Formula, Symmetry, measured, Method, Volume [Å³ per atom]
rock-salt ZrC, -, "volume 12.98 Å³/atom (298 K, diffraction)", LAK, 13.4
ZnB12O14(OH)10, P21/c, "volume 8.94 Å³/atom (296 K, diffraction)", DFT (PBE), 9.3
W10O29, P2/m, volume 13.67 Å³/atom (diffraction), BLYP, 14.5
SrAl2O4, P21, volume 13.71 Å³/atom (diffraction), HSE06 hybrid DFT, 13.8